Calculated properties

Crystal; Space group; System; Functional; Result; experiment
C14H8Hg2I4S6; P-1; +1.5% biaxial strain in the (001) plane; rVV10; volume 18 Å³/atom; unstrained C14H8Hg2I4S6 (P-1): volume = 17.91 Å³/atom (100 K, diffraction)
BeCdHgS3 (beryllium cadmium mercury sulfide); P3m1; -; mTASK; hole mass (harmonic mean over directions) 0.558 m_e; -